Simulation summary

optB88-vdW run on MoWS4 (P-6m2), (0001)-plane biaxial strain: +1% finished: energy relative to the unstrained cell = 3.133 meV/atom, mean in-plane stress, positive in tension = 2.678 GPa
GFN1-xTB (tight binding) run on wurtzite InP (P6_3mc), [0001] axis strained uniaxially by +3.6% finished: volume = 27 Å³/atom; vs experiment: unstrained InP (F-43m): volume 25.41 Å³/atom (diffraction)
PBE+D3(BJ) run on Ti2VSe3Te3 (P3m1) finished: formation energy = -0.8 eV/atom
DFT-PBEsol run on TiO2 (P4_2/nmc), at 8 GPa (remark: doubtful) finished: hole mass (harmonic mean over directions) = 1.056 m_e; vs experiment: TiO2 (anatase, I41/amd) at ambient pressure: hole mass 0.8 m_e (298 K)
GFN1-xTB (tight binding) run on Mo4S7Se (P3m1), -4.5% biaxial strain in the (0001) plane (remark: doubtful: it relaxed to a cell whose proportions differ from the given one's by over 8%) finished: volume = 17 Å³/atom
DFT-PBEsol run on vacancy-ordered double perovskite Cs2SnCl6 (Fm-3m) finished: bulk modulus = 11 GPa
DFT (r2SCAN) run on zinc-blende MnSe (F-43m) (remark: not the ground state) finished: net magnetic moment = 2.5 μB/atom
DFT-PBE run on Y3GaN4 (P3m1), at 8 GPa finished: volume = 15 Å³/atom
optB88-vdW run on Fe2CoPdNi4 (Pmmm) (remark: doubtful: it includes the strain energy of another functional's geometry) finished: formation energy = 0.0 eV/atom
PBE+D3 run on In2NSb (P3m1) finished: density of states within about 0.2 eV of the Fermi level = 0.358 states/eV per atom
DFT-PBEsol run on GeSiC2 (P6_3mc) finished: volume = 11 Å³/atom
PBEsol+D3(BJ) run on Na2Pb2Cl3I3 (P-4m2), at 0.5 GPa (remark: doubtful) finished: mean electron effective mass = 0.41 m_e